SevenNet-0 (machine-learned potential) run on cubic YAl3 (Pm-3m), constrained to the YPt3 lattice finished: longitudinal sound velocity vl (polycrystalline) = 6.877 km s⁻¹, polycrystalline transverse sound velocity = 3.611 km s⁻¹, elastic Debye temperature θD = 462.2 K
Stillinger-Weber (force field) run on cubic ordered ZnSe0.25S0.75 (P-43m) finished: longitudinal sound velocity vl (polycrystalline) = 5.292 km s⁻¹, polycrystalline transverse sound velocity = 2.697 km s⁻¹, elastic Debye temperature θD = 327.2 K
PET-OMat-S (machine-learned potential) run on cubic MgNiCo4O8 (F-43m) finished: longitudinal sound velocity vl (polycrystalline) = 7.005 km s⁻¹, polycrystalline transverse sound velocity = 3.257 km s⁻¹, elastic Debye temperature θD = 513.6 K
PET-OMat-S (machine-learned potential) run on monoclinic Al3AsSb2 (Cc) finished: longitudinal sound velocity vl (polycrystalline) = 4.908 km s⁻¹, polycrystalline transverse sound velocity = 2.824 km s⁻¹, elastic Debye temperature θD = 308.2 K
CHGNet 0.3.0 (machine-learned potential) run on cubic SnOS (P2_13) finished: longitudinal sound velocity vl (polycrystalline) = 5.179 km s⁻¹, polycrystalline transverse sound velocity = 2.496 km s⁻¹, elastic Debye temperature θD = 330.2 K
EAM (force field) run on L12 Cu3Ag (Pm-3m) finished: longitudinal sound velocity vl (polycrystalline) = 4.753 km s⁻¹, polycrystalline transverse sound velocity = 2.289 km s⁻¹, elastic Debye temperature θD = 323.6 K
SevenNet-l3i5 (machine-learned potential) run on cubic La2Mn2O7 (Fd-3m), constrained to the Y2Mn2O7 lattice finished: longitudinal sound velocity vl (polycrystalline) = 7.533 km s⁻¹, polycrystalline transverse sound velocity = 3.365 km s⁻¹, elastic Debye temperature θD = 499.9 K
EAM (force field) run on cubic Pd (Fm-3m) finished: longitudinal sound velocity vl (polycrystalline) = 4.658 km s⁻¹, polycrystalline transverse sound velocity = 2.028 km s⁻¹, elastic Debye temperature θD = 278.2 K; vs expt.: longitudinal speed of sound = 4.68 km/s (polycrystal), transverse speed of sound = 1900 m/s (fcc), Debye temperature = 274 K (bulk value)
PET-OMAD-S (machine-learned potential) run on zinc-blende BeS (F-43m) finished: longitudinal sound velocity vl (polycrystalline) = 8.552 km s⁻¹, polycrystalline transverse sound velocity = 5.098 km s⁻¹, elastic Debye temperature θD = 694.4 K
PBE run on cubic ordered In0.75Ga0.25P (P-43m), constrained to the In3GaAs4 lattice (remark: doubtful) finished: longitudinal sound velocity vl (polycrystalline) = 4.176 km s⁻¹, polycrystalline transverse sound velocity = 2.575 km s⁻¹, elastic Debye temperature θD = 278.1 K
MACE-MPA-0 (machine-learned potential) run on CsCl-type MgRh (Pm-3m) finished: longitudinal sound velocity vl (polycrystalline) = 5.165 km s⁻¹, polycrystalline transverse sound velocity = 2.888 km s⁻¹, elastic Debye temperature θD = 384.8 K
PET-OMAD-S (machine-learned potential) run on rock-salt VN finished: longitudinal sound velocity vl (polycrystalline) = 9.069 km s⁻¹, polycrystalline transverse sound velocity = 4.898 km s⁻¹, elastic Debye temperature θD = 799.6 K; vs expt.: Debye temperature = 527 K (NaCl type, 298 K, diffraction, X-ray Debye-Waller factors)
LDA run on rhombohedral ZnGeAs2 (R3m) finished: longitudinal sound velocity vl (polycrystalline) = 4.511 km s⁻¹, polycrystalline transverse sound velocity = 2.374 km s⁻¹, elastic Debye temperature θD = 282.1 K; vs expt.: ZnGeAs2 (I-42d): transverse speed of sound = 2.73 km/s, Debye temperature = 263 K (from elastic constants)
PET-OMat-S (machine-learned potential) run on α-Ta finished: longitudinal sound velocity vl (polycrystalline) = 3.764 km s⁻¹, polycrystalline transverse sound velocity = 1.446 km s⁻¹, elastic Debye temperature θD = 185.4 K; vs expt.: longitudinal speed of sound = 4.16 km/s (polycrystal), transverse speed of sound = 2036 m/s (293 K), Debye temperature = 240 K (calorimetric, limit at 0 K)
PBE run on cubic Sn3N4 (I-43d) finished: longitudinal sound velocity vl (polycrystalline) = 4.673 km s⁻¹, polycrystalline transverse sound velocity = 2.613 km s⁻¹, elastic Debye temperature θD = 348.9 K
SevenNet-0 (machine-learned potential) run on quaternary Heusler VMnCoAl (F-43m) finished: longitudinal sound velocity vl (polycrystalline) = 5.591 km s⁻¹, polycrystalline transverse sound velocity = 1.974 km s⁻¹, elastic Debye temperature θD = 290.4 K
PBEsol run on 3C-GeC finished: longitudinal sound velocity vl (polycrystalline) = 8.094 km s⁻¹, polycrystalline transverse sound velocity = 5.063 km s⁻¹, elastic Debye temperature θD = 727.4 K
PET-OMAD-S (machine-learned potential) run on cubic LaAg (Pm-3m) finished: longitudinal sound velocity vl (polycrystalline) = 2.962 km s⁻¹, polycrystalline transverse sound velocity = 1.067 km s⁻¹, elastic Debye temperature θD = 120.8 K; vs expt.: Debye temperature = 125 K (cubic, calorimetric)
MACE-MPA-0 (machine-learned potential) run on cubic LiMg2Zn (Fm-3m), constrained to the LiMg2Hg lattice finished: longitudinal sound velocity vl (polycrystalline) = 4.117 km s⁻¹, polycrystalline transverse sound velocity = 2.439 km s⁻¹, elastic Debye temperature θD = 299.1 K
MACE-MPA-0 (machine-learned potential) run on cubic Ba2OsGaO6 (Fm-3m) (remark: not the ground state) finished: longitudinal sound velocity vl (polycrystalline) = 5.275 km s⁻¹, polycrystalline transverse sound velocity = 2.849 km s⁻¹, elastic Debye temperature θD = 398.9 K
PBE run on orthorhombic RuNbO4 (Cmmm) finished: longitudinal sound velocity vl (polycrystalline) = 7.310 km s⁻¹, polycrystalline transverse sound velocity = 3.555 km s⁻¹, elastic Debye temperature θD = 527.5 K
CHGNet 0.3.0 (machine-learned potential) run on AlN (Fm-3m) finished: longitudinal sound velocity vl (polycrystalline) = 9.899 km s⁻¹, polycrystalline transverse sound velocity = 5.789 km s⁻¹, elastic Debye temperature θD = 940.4 K; vs expt.: AlN (P63mc): transverse speed of sound = 6360 m/s; AlN (wurtzite, P63mc): longitudinal speed of sound = 10127 m/s, or 10.127 km/s, Debye temperature = 950 K (0 K, calorimetric)
r²SCAN run on zinc-blende HgTe finished: longitudinal sound velocity vl (polycrystalline) = 2.757 km s⁻¹, polycrystalline transverse sound velocity = 1.336 km s⁻¹, elastic Debye temperature θD = 135.9 K; vs expt.: longitudinal speed of sound = 2.76 km/s (298 K), Debye temperature = 141 K (sphalerite)
PET-OMat-S (machine-learned potential) run on cubic Rb2Te (Fm-3m), constrained to the K2Te lattice finished: longitudinal sound velocity vl (polycrystalline) = 2.761 km s⁻¹, polycrystalline transverse sound velocity = 1.265 km s⁻¹, elastic Debye temperature θD = 118.0 K
MACE-MPA-0 (machine-learned potential) run on LaN (Fm-3m), on the lattice of PrN finished: longitudinal sound velocity vl (polycrystalline) = 5.939 km s⁻¹, polycrystalline transverse sound velocity = 3.154 km s⁻¹, elastic Debye temperature θD = 402.8 K; vs expt.: unstrained LaN (Fm-3m): Debye temperature = 300 K (calorimetric)
PBE run on rock-salt GeSe (Fm-3m) finished: longitudinal sound velocity vl (polycrystalline) = 4.565 km s⁻¹, polycrystalline transverse sound velocity = 2.804 km s⁻¹, elastic Debye temperature θD = 325.3 K
SevenNet-l3i5 (machine-learned potential) run on L12 MnZn3 (Pm-3m) (remark: not the ground state) finished: longitudinal sound velocity vl (polycrystalline) = 4.239 km s⁻¹, polycrystalline transverse sound velocity = 1.829 km s⁻¹, elastic Debye temperature θD = 255.2 K
PET-MAD-S 1.6 (machine-learned potential) run on cubic TaMo (Pm-3m), constrained to the WMo lattice finished: longitudinal sound velocity vl (polycrystalline) = 4.740 km s⁻¹, polycrystalline transverse sound velocity = 2.403 km s⁻¹, elastic Debye temperature θD = 318.8 K
SevenNet-0 (machine-learned potential) run on cubic TaMo3C4 (Pm-3m), constrained to the TaTi3C4 lattice finished: longitudinal sound velocity vl (polycrystalline) = 6.328 km s⁻¹, polycrystalline transverse sound velocity = 2.318 km s⁻¹, elastic Debye temperature θD = 358.2 K
PET-OMat-S (machine-learned potential) run on zinc-blende GaSb (F-43m), constrained to the GaBi lattice finished: longitudinal sound velocity vl (polycrystalline) = 3.433 km s⁻¹, polycrystalline transverse sound velocity = 2.237 km s⁻¹, elastic Debye temperature θD = 225.7 K; vs expt.: unstrained GaSb (F-43m): longitudinal speed of sound = 4.26 km/s (298 K), transverse speed of sound = 2.52 km/s, Debye temperature = 266 K (referred to 0 K)
PET-MAD-S 1.6 (machine-learned potential) run on cubic NaSn3 (Pm-3m) finished: longitudinal sound velocity vl (polycrystalline) = 3.206 km s⁻¹, polycrystalline transverse sound velocity = 1.651 km s⁻¹, elastic Debye temperature θD = 185.6 K
LDA run on cubic GaBi (F-43m), constrained to the GaSb lattice finished: longitudinal sound velocity vl (polycrystalline) = 3.514 km s⁻¹, polycrystalline transverse sound velocity = 1.668 km s⁻¹, elastic Debye temperature θD = 184.4 K